## HgTe (space group F$\bar{4}$3m, #216), external pressure of 8 GPa
optB88-vdW results
cell volume per atom: 31 Å³/atom
experiment: HgTe (F-43m) at ambient pressure: volume 33.50 Å³/atom (diffraction)

## Al$_{2}$Pt (space group I4/mmm, #139)
DFT (PBEsol) results
cell volume per atom: 15 Å³/atom
experiment: Al2Pt (Fm-3m): volume 17.20 Å³/atom (diffraction)

## KCu$_{2}$Se$_{2}$ (space group I4/mmm, #139)
DFT (PBEsol) results
cell volume per atom: 21 Å³/atom
experiment: KCu2Se2 (Fmmm): volume 21.91 Å³/atom (diffraction)

## AlB2-type NbB$_{2}$, external pressure of 6 GPa
DFT-LDA results
cell volume per atom: 9 Å³/atom

## HAlO$_{2}$ (space group Pmn2$_{1}$, #31), -1.5% equibiaxial strain in (001)
PBE+D3(BJ) results
cell volume per atom: 7 Å³/atom
experiment: unstrained HAlO2 (Pmn21): volume 7.05 Å³/atom (diffraction)

## Ga$_{3}$P$_{2}$As (space group I$\bar{4}$m2, #119)
r2SCAN meta-GGA results
cell volume per atom: 21 Å³/atom

## α-Sn (space group Fd$\bar{3}$m, #227), +1.5% equibiaxial strain in (001)
MACE-MPA-0 (machine-learned potential) results
cell volume per atom: 36 Å³/atom
experiment: unstrained Sn (Fd-3m): volume 34.19 Å³/atom (diffraction)

## HfTiSi4 (space group F222)
optB88-vdW results
cell volume per atom: 15 Å³/atom

## O3-NaScO2 (space group R-3m)
r2SCAN meta-GGA results
cell volume per atom: 12 Å³/atom
experiment: volume 11.77 Å³/atom (diffraction)

## CuAl (space group Pmmn, #59)
MACE-MPA-0 (machine-learned potential) results
cell volume per atom: 14 Å³/atom
experiment: CuAl (C2/m): volume 14.03 Å³/atom (diffraction)

## LiRhAl$_{2}$ (space group Fm$\bar{3}$m, #225)
vdW-DF-cx results
cell volume per atom: 14 Å³/atom
experiment: volume 13.35 Å³/atom (diffraction)

## rutile GeO$_{2}$ (space group P4$_{2}$/mnm, #136), +0.75% equibiaxial strain in (001)
DFT (PBEsol) results
cell volume per atom: 10 Å³/atom
experiment: unstrained GeO2 (P42/mnm): volume 9.26 Å³/atom (diffraction)

## Pt$_{2}$Ga$_{3}$ (space group P$\bar{3}$m1, #164)
r2SCAN meta-GGA results
cell volume per atom: 16 Å³/atom
experiment: volume 15.95 Å³/atom (diffraction)

## T2-MgAl$_{2}$C$_{2}$, -0.8% equibiaxial strain in (11$\bar{2}$0)
DFT (PBEsol) results
cell volume per atom: 11 Å³/atom
experiment: unstrained MgAl2C2 (P-3m1): volume 11.49 Å³/atom (298 K, diffraction)

## spinel Mg$_{2}$SiO$_{4}$
DFT (PBE) results
cell volume per atom: 10 Å³/atom
experiment: volume 9.36 Å³/atom (diffraction)

## Ge$_{2}$C (space group I4$_{1}$/amd, #141)
DFT (PBEsol) results
cell volume per atom: 15 Å³/atom